Simulation summary

* trigonal ClMn2N (space group P3m1, #156), AFM stacking of FM (11-20) layers: HSE03 largest on-site spin moment 4.016 μ_B
* orthorhombic scandium indium nitride Sc4InN5 (space group Immm, #71), under biaxial strain of -1.6% in the (010) plane: PET-MAD-S 1.6 (machine-learned potential) volume 11.3 Å^3/atom
* GeSb2Se4, isolated sheet, isotropic in-plane strain of +2.4%: r²SCAN (remark: doubtful) workfunction 5.96 eV
* orthorhombic hafnium zirconium oxide Hf3ZrO8 (space group Pmm2, #25), uniaxial strain ∥ [010]: +1%: GGA-PBE longest O–neighbour distance in the first coordination sphere 2.087 Å, mean transverse strain ε_trans -0.338 %
* tetragonal NTeZr2 (space group P4/mmm, #123): optB88-vdW volume 19.8 Å^3/atom
* hcp copper, under biaxial strain of +3% in the (11-20) plane: MACE-MPA-0 (machine-learned potential) volume 12.5 Å^3/atom; vs observed: unstrained Cu (Fm-3m): volume 11.60 Å³/atom (diffraction)
* monoclinic Cu-Al compound Cu3Al4 (space group C2/m, #12): GGA-PBE E_form -0.14 eV/atom
* monoclinic palladium cobalt silicide PdCoSi2 (space group P2_1/m, #11): PET-OMat-S (machine-learned potential) K_0 167 GPa
* rutile titanium dioxide, +1.5% biaxial strain in (001), no Poisson relaxation: r²SCAN (remark: without LO-TO splitting) top zone-centre optical mode 776 1/cm; vs observed: unstrained TiO2 (rutile, P42/mnm): highest zone-centre phonon 826 cm⁻¹ (Raman)
* orthorhombic potassium lanthanum titanium oxide KLaTi2O6 (space group Amm2, #38): MACE-MPA-0 (machine-learned potential) volume 12.3 Å^3/atom
* tetragonal SRO (space group I4/mcm, #140), under biaxial strain of -0.75% in the (001) plane: GGA-PBEsol electronic DOS in a window of about ±0.2 eV centered on the Fermi energy 0.539 states/eV per atom, near-E_F spin polarization -17.39 %, largest on-site spin moment 1.099 μ_B, ΔE vs. the undeformed cell 1.485 meV per atom, avg. in-plane stress (+ = tension) -2.336 GPa; vs observed: unstrained SrRuO3 (Pnma): ordered moment 1.4 μB (for Ru, neutron powder diffraction)
* tetragonal strontium hafnium titanium oxide Sr2HfTiO6 (space group P4/mmm, #123): MACE-MPA-0 (machine-learned potential) volume 13.2 Å^3/atom
* MnBi2Te4, sheet: GGA-PBE ionization potential 4.81 eV
* wurtzite lithium fluoride, under biaxial strain of +2% in the (11-20) plane: GLLB-SC calculated bandgap energy 13.55 eV; vs observed: unstrained LiF (Fm-3m): band gap 14.2 eV
* monoclinic C6MoSi2Ti3 (space group C2, #5): r²SCAN shortest Mo–neighbor distance in the first coordination shell 1.989 Å, longest Mo–neighbour distance in the first coordination sphere 2.006 Å
* antifluorite lithium telluride (space group Fm-3m, #225): r²SCAN orientationally averaged effective hole mass (harmonic average) 0.499 m0